Calculated properties

| formula | space group | system | functional | result | observed |
|---|---|---|---|---|---|
| Sr2Ag2PAs | P-6m2 | at 4 GPa | r²SCAN+D4 | calculated direct band gap 0.559 eV | - |
| Sb2Ti4O11 | C2/m | - | HSE06 | calculated direct band gap 3.654 eV | - |
| Zn3Hg2S2Te3 | Imm2 | uniaxial strain ε = +2% along [100] | HSE06 | calculated direct band gap 0.806 eV; E_strain 2.019 meV per atom; uniaxial stress (tension positive) 1.168 GPa | - |
| CuScCaTe3 | P21/m | - | r²SCAN+rVV10 | calculated direct band gap 0.405 eV | - |
| wurtzite CdS | P63mc | - | mBEEF | calculated direct band gap 1.892 eV | band gap 2.42 eV |
| CdYCsBr6 | P312 | - | LDA | calculated direct band gap 3.258 eV | - |
| Zn5S2SeTe2 | Cm | (001) in-plane biaxial strain of -2% | r2SCAN | calculated direct band gap 1.511 eV | - |
| LuAt3 | Cmcm | on the lattice of LaAt3 | HSE06+D3(BJ) | calculated direct band gap 2.165 eV | - |
| SnSi4 | C2/m | - | r2SCAN | calculated direct band gap 0.633 eV | - |
| Ta2SrBa3O9 | P-3m1 | - | r2SCAN | calculated direct band gap 4.065 eV | - |
| AlIn2N3 | I-4m2 | (001) in-plane biaxial strain of +0.75% | M06-HF | calculated direct band gap 7.784 eV | - |
| SrBa2Br6 | P-62m | - | HSE06 | calculated direct band gap 4.777 eV | - |